When rock-salt SrSe (Fm-3m, #225) is calculated with PBEsol, the static dielectric constant is 11. As measured, it has a static permittivity of 8.5.

We ran PBEsol on 2H-CuAlO2 (P63/mmc) and found that its static dielectric constant is 10. Measurements on CuAlO2 (R-3m) find a static permittivity of 9.3 (single crystal, in the basal plane, infrared reflectance and fringe fit).

When ordered Cd0.5Zn0.5S (P3m1, #156) is calculated with r2SCAN, the static dielectric constant is 9.

When zinc-blende AlP (F-43m, #216) (-1.6% [110] uniaxial strain) is calculated with PBEsol, the static dielectric constant is 10. Experiment gives unstrained AlP (zincblende, F-43m) a static permittivity of 9.8 (298 K).

When ZnNaP (P4/nmm, #129) (uniaxial [001] strain of +3%, laterally clamped) is calculated with PBEsol (remark: doubtful), the static dielectric constant is 19.

We ran r2SCAN on 8H-ZnS (uniaxial [0001] strain of +4.5%, laterally clamped) and found that its static dielectric constant is 9. Experimentally, unstrained ZnS (F-43m) has a static permittivity of 8.32 (experimental value quoted from earlier work).

When TiSiC2 (P3m1) (+2% biaxial strain in the (0001) plane, other dimensions held) is calculated with r2SCAN, the static dielectric constant is 18.

We ran PBEsol on CsSbP2O8 (P-3, #147) (-0.8% [0001] uniaxial strain) and found that its static dielectric constant is 7.